Computed values

| Crystal | Symmetry | System | Method | Remark | Result | lab value |
|---|---|---|---|---|---|---|
| monoclinic Sn$_{3}$MgPb$_{2}$S$_{6}$ | C2/m | - | PET-MAD-S 1.6 (machine-learned potential) | - | E$_{f}$ -0.70 eV/atom | - |
| orthorhombic InZr$_{2}$ | Cmcm | - | hybrid DFT (HSE06) | - | calculated band-gap energy 0.00 eV | - |
| tetragonal MnSrP | P4/nmm | at 1.5 GPa | hybrid DFT (HSE06) | doubtful: the cell isn't fully relaxed | density of states N(E) averaged over approximately E$_{F}$ ± 0.2 eV 0.302 states/eV per atom; spin polarisation of the electronic states near the Fermi level -11.57 %; highest spin magnetic moment among all atomic sites 3.921 μ_B | - |
| orthorhombic TaSrNO$_{2}$ | Ima2 | - | CAM-B3LYP | - | calculated band-gap energy 4.48 eV | TaSrNO2 (perovskite, I4/mcm): optical gap = 2.1 eV (powder, from absorption onset wavelength, diffuse reflectance) |
| orthorhombic Ta$_{2}$TiC | Cmmm | - | DFT (r2SCAN) | - | cell volume per atom 15.1 Å³ per atom | - |
| cubic AuSmO$_{3}$ | Pm$\bar{3}$m | on the lattice of SmCuO3 | DFT-PBEsol | - | magnetization M 1.10 μB per atom | - |
| orthorhombic Ag$_{2}$SiTe$_{3}$ | Imm2 | - | PET-MAD-S 1.6 (machine-learned potential) | - | wavenumber of the lowest-lying optical phonon at the Brillouin zone centre (negative if imaginary) 30.86 1/cm | - |
| trigonal ScBN$_{2}$ | P3m1 | on the lattice of AlBN2 | r2SCAN+rVV10 | - | density of states N(E) averaged over approximately E$_{F}$ ± 0.4 eV 0.691 states/eV per atom | - |
| monoclinic Ni$_{6}$Pt$_{4}$Co$_{3}$Fe | Pm | - | hybrid DFT (HSE06) | doubtful: the cell isn't fully relaxed | calculated band-gap energy 0.00 eV | - |
| LaAu2SbAs | P4/nmm | - | HSE12s | - | calculated band-gap energy 0.00 eV | - |
| monoclinic C$_{4}$H$_{4}$N$_{8}$O$_{2}$ | P2$_{1}$/c | +2.4% uniaxial strain along [001] | HSE06+D3 | - | unit-cell parameter a 7.577 Å; b-axis lattice constant 6.332 Å; cell parameter along the c axis 7.970 Å; volumetric mass density 1.782 g/cc; avg. NN distance r$_{NN}$ 1.167 Å; shortest N–neighbor distance in the first coordination shell 1.020 Å | C4H4N8O2 (P21/c): a = 7.581, b = 6.325, c = 7.891 Å (single crystal, 153 K, single-crystal X-ray diffraction, on the paper's own axes) |
| Hf4Se7Te | P3m1 | -4.5% biaxial strain in the (0001) plane | rVV10 | - | cell volume per atom 24.7 Å³ per atom | - |
| tetragonal Al$_{4}$Nb$_{2}$Lu | I4/mmm | - | DFT-PBEsol | without LO-TO splitting | maximum zone-center phonon frequency (no LO-TO splitting) 398 1/cm | - |
| AuFeIBr3 | P1 | - | SevenNet-l3i5+D3(BJ) (machine-learned potential) | doubtful: it relaxed to a cell whose proportions differ from the given one's by over 8% | E$_{f}$ -0.48 eV/atom | - |
| cubic AuMgSb | F$\bar{4}$3m | -1% biaxial strain in the (001) plane | TM | - | density of states N(E) averaged over approximately E$_{F}$ ± 0.2 eV 0.170 states/eV per atom; ⟨v$_{F}$⟩ 6.498 10⁵ m/s; strain energy per atom 1.074 meV/atom; ⟨σ$_{∥}$⟩ (tension positive) -0.807 GPa | - |
| cubic AlCu | Pm$\bar{3}$m | - | PET-OMat-S (machine-learned potential) | - | E$_{f}$ -0.16 eV/atom | AlCu (η2, C2/m): formation enthalpy = -39.9 kJ/mol |
| tetragonal SiO$_{2}$ (silicon(IV) oxide) | I4$_{1}$/amd | +1% uniaxial strain along [100] | hybrid DFT (HSE06) | - | calculated E$_{g}$^dir 7.453 eV | unstrained SiO2 (P42/mnm): optical gap = 8.75 eV (single crystal, 290 K, optical absorption threshold) |
| tetragonal GaFe$_{5}$ | P4/mmm | on the lattice of Fe5Si | r2SCAN+SOC | - | density of states N(E) averaged over approximately E$_{F}$ ± 0.2 eV 0.547 states/eV per atom; highest spin magnetic moment among all atomic sites 2.730 μ_B; largest single-atom μ$_{orb}$ (magnitude) 0.045 μ_B | - |
| orthorhombic Al$_{2}$PSb | Pmc2$_{1}$ | - | DFT (LDA) | doubtful: it includes the strain energy of another functional's geometry | E$_{f}$ -0.33 eV/atom | - |
| hexagonal CoZr$_{2}$Si$_{3}$ | P6$_{3}$/mmc | - | hybrid DFT (HSE06) | - | E$_{f}$ -0.63 eV/atom | - |
| tetragonal indium(II) telluride | I4/mcm | - | BEEF-vdW | - | absorption edge at α = 10 μm⁻¹ 1.590 eV; optical reflectance for 589 nm light 47.74 %; RI at 589 nm 4.770; imaginary refractive index (589 nm) 1.793; RI at 193 nm 0.814; imaginary refractive index (193 nm) 1.932 | - |
| tetragonal CuFeS$_{2}$ (copper iron disulfide) | I$\bar{4}$ | +3% uniaxial strain along [001] | SevenNet-0 (machine-learned potential) | - | strain energy per atom 1.487 meV/atom; uniaxial tensile stress (negative in compression) 0.915 GPa | - |
| cubic Ru$_{7}$Fe | Fm$\bar{3}$m | - | PET-OMat-S (machine-learned potential) | - | polycrystalline longitudinal sound velocity 6.316 km s⁻¹; polycrystalline shear wave velocity 3.679 km s⁻¹; Debye temperature Θ$_{D}$ from the average sound velocity 510.2 K | - |
| monoclinic CdSnMg$_{2}$Se$_{4}$ | C2/m | +1.5% biaxial strain in the (010) plane | DFT (LDA) | - | calculated E$_{g}$^dir 1.459 eV | - |